First-principles data

Crystal; Symmetry; Theory; Cell volume per atom [Å3/atom]; observed
In₃Hg₂Ag₃Te₆Se₂; P1, #1; HSE06 hybrid DFT; 32.9; -
ordered Ta₀.₂₅Nb₀.₇₅Zn; I4mm, #107; r2SCAN meta-GGA; 16.7; -
Rh₃Li₂NaS₆; R3̄, #148; AM05; 16.4; -
Nb2Ta3Al; R-3m; PET-MAD-S 1.6 (machine-learned potential); 18.2; -
ordered Sn₀.₅Ge₀.₅O₂; I4₁md, #109; optB88-vdW; 11.5; -
In₃RhIr₂Zr₃; P6̄2m, #189; PET-MAD-S 1.6 (machine-learned potential); 18.8; -
PtSi₂; Pnnm, #58; DFT (PBEsol); 15.7; -
4H-silver iodide; P6₃mc, #186; HSE06+D3; 33.3; AgI (P6mm): volume = 34.45 Å³/atom (diffraction)
W₂Cr₃V₃; C2, #5; r2SCAN meta-GGA; 13.2; -
ordered Hf₀.₅Ti₀.₅PtSe₄; C2, #5; rVV10; 23.7; -
CuTaGe; Pnma, #62; r2SCAN+SOC; 14.6; -
AgLaMgSi₂; I4̄m2, #119; r2SCAN meta-GGA; 20.4; -